First-principles data

HSE06 gives tetragonal K4NiSn4 (P4_2/n) a theoretical E_gap of 0.58 eV.
r2SCAN predicts that monoclinic CaBiF7 (P2_1/m) has a magnetic moment of 0.00 Bohr magnetons per atom.
HSE06 gives ZrCl (R-3m) a theoretical E_gap of 0.00 eV.
r2SCAN+rVV10 gives Rb2PdI5Br (Fmm2) a V/N of 37.2 A^3/atom.
r2SCAN gives Cs2Zn3N2S (Pc) a ρ_calc of 4.31 g/cc, an energy relative to competing phases of 55 meV/atom and a cohesive energy Ec of 2.72 eV atom⁻¹.
r2SCAN gives tetragonal RbCaFe4P4 (P4/mmm) a magnetic moment of 0.00 Bohr magnetons per atom.
r2SCAN gives tetragonal Mn2AsF (P4/mmm) a magnetic moment of 0.00 Bohr magnetons per atom.
r2SCAN predicts that trigonal CrMnAs2 (P-3m1) has a bulk modulus K of 78 GPa.
r2SCAN gives triclinic Mg4S9 (P1) a V/N of 20.8 A^3/atom.
r2SCAN+rVV10 gives Fr2TaOF5 (I4mm) a V/N of 22.0 A^3/atom.
r2SCAN gives trigonal CuScP2Se6 (P31c) a V/N of 25.3 A^3/atom.
r2SCAN+rVV10 gives tetragonal LuTh2H6 (I4/mmm) a modulus of rigidity of 37 GPa and an elastic modulus of 99 GPa.
r2SCAN gives monoclinic Y2O(PO4)F (Cc) a V/N of 11.6 A^3/atom.
PBE predicts that orthorhombic KMoF4 (Immm) has a ρ_calc of 3.39 g/cc, an energy relative to competing phases of 2 meV/atom and a cohesive energy Ec of 4.51 eV atom⁻¹.
r2SCAN+U+rVV10 predicts that monoclinic FeTiCl5 (C2/m) has an enthalpy of formation of -1.60 eV atom⁻¹.
HSE06 gives monoclinic Li2La3O(BO3)3 (Cm) a theoretical Eg (direct) of 5.90 eV.
PBE gives monoclinic Hf2SiO6 (C2/c) a magnetic moment of 0.00 Bohr magnetons per atom.
r2SCAN predicts that orthorhombic SrPb (Cmcm) has a V/N of 36.5 A^3/atom. In experiments on it, the volume is 35.66 Å³/atom (diffraction).
r2SCAN+U gives Ca2FeO4 (I4/mmm) a ρ_calc of 4.00 g/cc and a total density of states (TDOS) at EF of 0.086 per eV per atom.
r2SCAN predicts that YAl2Ge2 (P-3m1) has a modulus of rigidity of 41 GPa and an elastic modulus of 104 GPa.
r2SCAN+rVV10 predicts that trigonal LiCrTe2 (P-3m1) has a largest atom-resolved magnetic moment of 3.18 μB, a μ_0M_s of 0.00 T and an energy of the lowest non-ferromagnetic order relative to the ferromagnetic state of -4 meV per magnetic atom. In experiments on it, the ordered moment is 3.09 μB (for Cr, 1.8 K, neutron powder diffraction).
HSE06 gives BaPbF6 (R-3) a theoretical Eg (direct) of 5.46 eV.
r2SCAN+rVV10 predicts that rhombohedral BaSr2SnSe4 (R-3m) has an enthalpy of formation of -1.86 eV atom⁻¹.
r2SCAN+rVV10 predicts that defect chalcopyrite cadmium indium telluride (I-4) has a theoretical E_gap of 1.34 eV. Experimentally, it has a band gap of 1.15 eV (293 K, indirect, unpolarized, optical absorption).
PBE gives rhombohedral Pu2Pt3Au (R-3m) a largest atom-resolved magnetic moment of 5.17 μB, a μ_0M_s of 1.08 T, a magnitude of the spin polarization at the Fermi level of 93 % and an energy of the lowest non-ferromagnetic order relative to the ferromagnetic state of 28 meV per magnetic atom.
r2SCAN+rVV10 predicts that monoclinic caesium chromium triiodide (CsCrI3) (C2/c) has a largest atom-resolved magnetic moment of 3.67 μB, a μ_0M_s of 0.00 T and an energy of the lowest non-ferromagnetic order relative to the ferromagnetic state of -9 meV per magnetic atom. In the lab, CsCrI3 (β, Pbcn) shows an ordered moment of 3.16 μB (for Cr, 1.2 K, neutron diffraction).
r2SCAN+U+rVV10 gives rhombohedral chromic chloride a V/N of 22.2 A^3/atom. In the lab, CrCl3 (P3212) shows a volume of 22.60 Å³/atom (diffraction).
r2SCAN predicts that orthorhombic Na2MnBi2 (Ibam) has a largest atom-resolved magnetic moment of 3.98 μB, a μ_0M_s of 0.23 T, a magnitude of the spin polarization at the Fermi level of 100 % and an energy of the lowest non-ferromagnetic order relative to the ferromagnetic state of 72 meV per magnetic atom.
r2SCANh predicts that tetragonal BaSrS2 (P4/mmm) has a magnetic moment of 0.00 Bohr magnetons per atom.
r2SCANh predicts that AlSbTe (Pm) has a theoretical E_gap of 1.87 eV.
G0W0 from r2SCAN predicts that Sr2MgGe2O7 melilite has a minimum direct band gap Eg (G0W0 on r2SCAN) of 6.76 eV and a minimum direct gap minus fundamental gap from G0W0 on top of r2SCAN of 0.11 eV.
r2SCAN+U gives orthorhombic Mg2CoO3 (Immm) a largest atom-resolved magnetic moment of 2.60 μB, a μ_0M_s of 0.00 T and an energy of the lowest non-ferromagnetic order relative to the ferromagnetic state of -32 meV per magnetic atom.